formula, symmetry, system, measured, functional, result
rhombohedral Rb8AuIn11, "R-3c, no. 167", temperature: 300, -, DFT-r2SCAN, lattice thermal conductivity in its best direction at 300 K by the Boltzmann equation in r2SCAN 0.20 W/(m K); mean lattice thermal conductivity with one isotope of each element at 300 K by the Boltzmann equation in r2SCAN 0.19 W/(m K); share of the heat-carrying phonons' scattering that is by four-phonon collisions at 300 K by the Boltzmann equation in r2SCAN 13.4 %; free path beyond which half of the heat is carried at 300 K by the Boltzmann equation in r2SCAN 14.9 nm; lattice thermal conductivity along a at 300 K by the Boltzmann equation in r2SCAN 0.18 W/(m K); lattice thermal conductivity along b at 300 K by the Boltzmann equation in r2SCAN 0.18 W/(m K)
Pt3SnO8, P2/m, -, -, DFT-r2SCAN, volume 12 Å³ per atom
tetragonal Zn5Ni2O9, "I4_1/acd, no. 142", "(100) facet, no spin", -, r²SCAN+U, surface energy 1.0 J/m²
HfB2O5, P21, -, "HfB2O5 (P21/c): bulk modulus = 223 GPa (single crystal, synchrotron single-crystal X-ray diffraction in a diamond anvil cell)", DFT-r2SCAN, bulk modulus 191 GPa